First-principles data

Within HSE06, the (110) surface of CoPtCuAl5 (P4mm) (6.0 Å film) is found to have a calculated band gap of 0.00 eV.
Within evGW@r²SCAN, chalcopyrite zinc silicon diphosphide is found to have a calculated band gap of 2.09 eV. Measurements on it find a band gap of 2.14 eV (124 K, pseudodirect or indirect, weak, E perpendicular to c, possibly defect-related, absorption).
The (101) surface plane of Cs2SCl4Br2 (I4/mmm, tetragonal) (11.9 Å film) was studied in HSE03, where its calculated band gap equals 2.74 eV.
Within HSE06+D3, a sheet of BiScTe3 (R3m) (1 layer) is found to have a calculated band gap of 0.92 eV.
The (10-10) surface of LiCrSe2 (P-3m1) (9.5 Å film) was studied in r2SCAN, where its calculated band gap equals 0.37 eV.
Within OFR2, Lu5ScRu4Al2 (I4/mmm) is found to have a calculated band gap of 0.00 eV.
Within HSEsol+SOC, the (110) surface plane of Cs2KInCl6 (Fm-3m, cubic) (15.4 Å film) is found to have a calculated band gap of 4.75 eV.
The (100) surface plane of SrZn2Ge2 (P4/nmm, tetragonal) (8.7 Å film) was studied in r²SCAN+SOC, where its calculated band gap equals 0.00 eV. Measurements on bulk SrZn2Ge2 (I4/mmm) find a band gap of 0 eV (metallic, no gap).